DFT results

Experiment gives ThO2 (Fm-3m) a shear modulus of 94.2 GPa (thorianite, fluorite type) and a Young's modulus of 261 GPa (polycrystal, 298 K, resonance). At the DFT-r2SCAN level, thoria in No. 225 shows a shear modulus of 93.9 GPa and a Young's modulus of 244 GPa.
According to DFT-r2SCAN, Mn₂Al₃Si₂ in No. 8 has a volume of 13.2 Å³ per atom.